Computed values

With G0W0 from r2SCAN, we obtain for rhombohedral InZnPSe [R3m] (start: r²SCAN) a minimum direct G0W0 band gap (r2SCAN starting point) of 1.88 eV and a direct QP gap minus fundamental QP gap (G_0W_0 from r2SCAN) of 0.00 eV.
With G0W0 from r2SCAN, we obtain for triclinic CH5PO3N2 [P-1] (start: r²SCAN) a minimum direct G0W0 band gap (r2SCAN starting point) of 7.89 eV and a direct QP gap minus fundamental QP gap (G_0W_0 from r2SCAN) of 0.00 eV.
Calculations on sinoite (disilicon dinitride oxide) (start: r²SCAN) with G0W0 from r2SCAN yield a minimum direct G0W0 band gap (r2SCAN starting point) of 7.71 eV and a direct QP gap minus fundamental QP gap (G_0W_0 from r2SCAN) of 0.00 eV.
In the lab, Mg2Si (Fm-3m) shows a smallest direct gap of 2.17 eV (roughly, at 77 K, by reflectivity). With G0W0 from r2SCAN, we obtain for Mg2Si [Fm-3m] (start: r²SCAN) a minimum direct G0W0 band gap (r2SCAN starting point) of 2.71 eV and a direct QP gap minus fundamental QP gap (G_0W_0 from r2SCAN) of 1.93 eV.
Calculations on monoclinic SrGa2O4 (strontium gallate) [P2_1/c] (start: r²SCAN) with G0W0 from r2SCAN yield a minimum direct G0W0 band gap (r2SCAN starting point) of 5.89 eV and a direct QP gap minus fundamental QP gap (G_0W_0 from r2SCAN) of 0.00 eV.
Calculations on trigonal SnTi2O6 [P-31m] (start: r²SCAN) with G0W0 from r2SCAN yield a minimum direct G0W0 band gap (r2SCAN starting point) of 4.18 eV and a direct QP gap minus fundamental QP gap (G_0W_0 from r2SCAN) of 0.49 eV.
With G0W0 from r2SCAN, we obtain for NaTaN2 [R-3m] (start: r²SCAN) a minimum direct G0W0 band gap (r2SCAN starting point) of 2.94 eV and a direct QP gap minus fundamental QP gap (G_0W_0 from r2SCAN) of 0.64 eV.
Calculations on rhombohedral Ca2NF (calcium nitride fluoride) [R-3m] (start: r²SCAN) with G0W0 from r2SCAN yield a minimum direct G0W0 band gap (r2SCAN starting point) of 3.55 eV and a direct QP gap minus fundamental QP gap (G_0W_0 from r2SCAN) of 0.00 eV.